First-principles data

We ran PBE on LaTeBr [Pnma, orthorhombic] and found that its mass density is 6.232 g/cm^3, its mean NN distance is 3.190 angstrom, its unit-cell parameter a is 8.202 angstrom, its b is 4.608 angstrom, its lattice parameter c is 9.768 angstrom and its mean interatomic distance between bromine and its 12 nearest neighbouring atoms is 3.527 angstrom.
We ran PBEsol on intermetallic WFe2Al [Fm-3m, cubic] and found that its mass density is 11.03 g/cm^3, its mean NN distance is 2.507 angstrom, its unit-cell parameter a is 5.790 angstrom and its mean interatomic distance between tungsten and its 8 nearest neighbouring atoms is 2.507 angstrom.
When NaSbSe2 [Pmmn] is calculated with r2SCAN, the mass density is 4.911 g/cm^3, the mean NN distance is 2.839 angstrom, the unit-cell parameter a is 4.109 angstrom, the b is 5.768 angstrom, the lattice parameter c is 8.636 angstrom and the mean interatomic distance between sodium and its 6 nearest neighbouring atoms is 3.007 angstrom. In the lab, NaSbSe2 (β, NaCl type, high-temperature modification, Fm-3m) shows a density of 4.73 g/cm³ (X-ray density).
We ran r2SCAN on AgCu3Ni2AlSn [Pmm2] (1 + 1 superlattice) and found that its mass density is 8.752 g/cm^3, its mean NN distance is 2.625 angstrom, its unit-cell parameter a is 3.734 angstrom, its b is 3.768 angstrom, its lattice parameter c is 7.572 angstrom and its mean interatomic distance between tin and its 12 nearest neighbouring atoms is 2.663 angstrom.
We ran r2SCAN on intermetallic TaMo2 [Fmmm, orthorhombic] and found that its mass density is 12.63 g/cm^3, its mean NN distance is 2.716 angstrom, its unit-cell parameter a is 3.193 angstrom, its b is 4.583 angstrom, its lattice parameter c is 13.40 angstrom and its mean interatomic distance between tantalum and its 8 nearest neighbouring atoms is 2.783 angstrom.
When Cd4AsPCl2 [Pm, monoclinic] (1/1 SL) is calculated with PBEsol, the mass density is 4.653 g/cm^3, the mean NN distance is 2.548 angstrom, the unit-cell parameter a is 6.796 angstrom, the b is 4.321 angstrom, the lattice parameter c is 7.614 angstrom and the β angle of the conventional unit cell is 90.08 deg.
When intermetallic LiSc [P4/nmm, tetragonal] (2/2 SL) is calculated with r2SCAN, the mass density is 1.859 g/cm^3, the mean NN distance is 3.118 angstrom, the unit-cell parameter a is 3.144 angstrom, the lattice parameter c is 9.378 angstrom, the mean interatomic distance between lithium and its 12 nearest neighbouring atoms is 3.178 angstrom and the mean interatomic distance between scandium and its 12 nearest neighbouring atoms is 3.228 angstrom.
When Y2MnNiCo2 [Pmna] (2 + 2 superlattice) is calculated with PBEsol, the mass density is 7.660 g/cm^3, the mean NN distance is 2.615 angstrom, the unit-cell parameter a is 4.958 angstrom, the b is 10.21 angstrom, the lattice parameter c is 7.013 angstrom and the mean interatomic distance between manganese and its 6 nearest neighbouring atoms is 2.480 angstrom.
We ran r2SCAN on NaInSe2 (sodium indium selenide) [I-42d, tetragonal] and found that its mass density is 4.046 g/cm^3, its mean NN distance is 2.666 angstrom, its unit-cell parameter a is 6.741 angstrom, its lattice parameter c is 10.68 angstrom and its mean interatomic distance between sodium and its 4 nearest neighbouring atoms is 2.883 angstrom.
We ran PBE on MoWN2 (molybdenum tungsten nitride) [P-6m2, hexagonal] (2/2 SL) and found that its mass density is 12.61 g/cm^3, its mean NN distance is 2.177 angstrom, its unit-cell parameter a is 2.853 angstrom, its lattice parameter c is 11.50 angstrom, its mean interatomic distance between molybdenum and its 6 nearest neighbouring atoms is 2.188 angstrom and its mean interatomic distance between tungsten and its 6 nearest neighbouring atoms is 2.185 angstrom.
We ran PBE+D3(BJ) on HfZrSeTe3 [P3m1] (1 + 1 superlattice) and found that its mass density is 7.386 g/cm^3, its mean NN distance is 2.811 angstrom, its unit-cell parameter a is 3.827 angstrom, its lattice parameter c is 12.96 angstrom, its mean interatomic distance between zirconium and its 6 nearest neighbouring atoms is 2.883 angstrom and its mean interatomic distance between hafnium and its 6 nearest neighbouring atoms is 2.775 angstrom.
When HfTiV2C2N2 [P4/mmm] (1 + 1 superlattice) is calculated with PBEsol, the mass density is 8.050 g/cm^3, the mean NN distance is 2.058 angstrom, the unit-cell parameter a is 3.054 angstrom, the lattice parameter c is 8.413 angstrom, the mean interatomic distance between titanium and its 6 nearest neighbouring atoms is 2.119 angstrom and the mean interatomic distance between hafnium and its 6 nearest neighbouring atoms is 2.162 angstrom.
When InGaN2 (indium gallium nitride) [I-42d, tetragonal] is calculated with PBE, the mass density is 6.410 g/cm^3, the mean NN distance is 2.031 angstrom, the unit-cell parameter a is 4.820 angstrom, the lattice parameter c is 9.480 angstrom and the mean interatomic distance between gallium and its 4 nearest neighbouring atoms is 1.981 angstrom.
We ran PBE on Co2Ni2SiGe3 [Pm, monoclinic] (1/1 SL) and found that its mass density is 7.604 g/cm^3, its mean NN distance is 2.328 angstrom, its unit-cell parameter a is 5.293 angstrom, its b is 3.365 angstrom, its lattice parameter c is 5.900 angstrom and its β angle of the conventional unit cell is 90.01 deg.
When Ta2CN [Pmm2, orthorhombic] is calculated with PBE, the mass density is 14.34 g/cm^3, the mean NN distance is 2.242 angstrom, the unit-cell parameter a is 2.881 angstrom, the b is 3.004 angstrom, the lattice parameter c is 5.192 angstrom and the mean interatomic distance between tantalum and its 6 nearest neighbouring atoms is 2.253 angstrom.
When Al2AsPS4Se4 [P2] (1 + 1 superlattice) is calculated with PBE+D3(BJ), the mass density is 3.302 g/cm^3, the mean NN distance is 2.227 angstrom, the unit-cell parameter a is 5.922 angstrom, the b is 8.490 angstrom, the lattice parameter c is 6.041 angstrom and the β angle of the conventional unit cell is 90.16 deg.
We ran PBEsol on Al2AsP [P3m1, trigonal] (4/4 SL) and found that its mass density is 3.057 g/cm^3, its mean NN distance is 2.405 angstrom, its unit-cell parameter a is 3.938 angstrom, its lattice parameter c is 25.87 angstrom, its mean interatomic distance between phosphorus and its 4 nearest neighbouring atoms is 2.393 angstrom and its mean interatomic distance between arsenic and its 4 nearest neighbouring atoms is 2.440 angstrom.
When ScInGaN3 (scandium indium gallium nitride) [Cm, monoclinic] is calculated with PBE, the mass density is 5.352 g/cm^3, the mean NN distance is 2.032 angstrom, the unit-cell parameter a is 5.971 angstrom, the b is 10.38 angstrom, the lattice parameter c is 5.435 angstrom and the β angle of the conventional unit cell is 90.17 deg.
We ran PBE on Si4C2SnGe [Pm] (3 + 3 superlattice) and found that its mass density is 3.997 g/cm^3, its mean NN distance is 2.058 angstrom, its unit-cell parameter a is 7.287 angstrom, its b is 3.641 angstrom, its lattice parameter c is 15.39 angstrom and its β angle of the conventional unit cell is 90.12 deg.
When rhombohedral Ni3Se2 is calculated with PBEsol, the mass density is 7.638 g/cm^3, the mean NN distance is 2.338 angstrom, the unit-cell parameter a is 5.942 angstrom, the lattice parameter c is 7.126 angstrom and the mean interatomic distance between selenium and its 6 nearest neighbouring atoms is 2.352 angstrom. In the lab, it shows a density of 7.2 g/cm³ (rhombohedral, pycnometer) and a = 6.015, c = 7.286 Å (diffraction).
When In2AlGaO6 [P-6m2] (1 + 1 superlattice) is calculated with PBEsol, the mass density is 6.230 g/cm^3, the mean NN distance is 1.964 angstrom, the unit-cell parameter a is 3.293 angstrom, the lattice parameter c is 11.98 angstrom, the mean interatomic distance between gallium and its 5 nearest neighbouring atoms is 1.930 angstrom and the mean interatomic distance between aluminum and its 5 nearest neighbouring atoms is 1.891 angstrom.
We ran rVV10 on Ge4S2TeSe [Pm, monoclinic] (3/3 SL) and found that its mass density is 4.652 g/cm^3, its mean NN distance is 2.532 angstrom, its unit-cell parameter a is 4.579 angstrom, its b is 3.918 angstrom, its lattice parameter c is 33.51 angstrom and its β angle of the conventional unit cell is 90.11 deg.
When intermetallic Sc2TaNbRu4 [P4/mmm, tetragonal] (1/1 SL) is calculated with PBEsol, the mass density is 10.26 g/cm^3, the mean NN distance is 2.722 angstrom, the unit-cell parameter a is 4.447 angstrom, the lattice parameter c is 6.287 angstrom, the mean interatomic distance between tantalum and its 8 nearest neighbouring atoms is 2.720 angstrom and the mean interatomic distance between niobium and its 8 nearest neighbouring atoms is 2.726 angstrom.
When Mg3In3SiGe [P1, triclinic] (2/2 SL) is calculated with PBE, the mass density is 4.598 g/cm^3, the mean NN distance is 2.801 angstrom, the unit-cell parameter a is 6.717 angstrom, the b is 6.873 angstrom, the lattice parameter c is 8.511 angstrom and the mean interatomic distance between silicon and its 9 nearest neighbouring atoms is 2.910 angstrom.